[r2SCAN] RuNiSc (Imma): formation energy from the elements = -0.45 eV per atom
[PBE] NaCl-type lutetium monosulfide: formation energy from the elements = -1.82 eV per atom [experimental value: formation enthalpy = -416.6 kJ/mol (powder, 298 K, Knudsen effusion mass spectrometry with Gibbs-Duhem integration)]
[r2SCAN] UK4O5 (P-1): formation energy from the elements = -2.47 eV per atom
[r2SCAN] CaBa3Po2S3 (P63/mcm): formation energy from the elements = -1.96 eV per atom